DFT results

DFT-PBEsol run on ScS (P63/mmc) finished: phonon-limited in-plane resistivity ρab at 300 K = 30.32 μΩ·cm, c-axis electron-phonon resistivity at 300 K = 21.45 μΩ·cm, λ = 0.337, conduction-electron mean free path at 300 K = 5.557 nm [measured: ScS (Fm-3m): resistivity = 20 μΩ cm (300 K); ScS (rocksalt, Fm-3m): electron–phonon coupling constant = 0.61 (ceramic, by McMillan's formula, specific heat with McMillan formula)]
MACE-MPA-0 (machine-learned potential) run on ordered Hf₀.₅Zr₀.₅C (R3̄m) finished: lowest zone-centre optic mode frequency (negative when imaginary) = 151.9 cm-1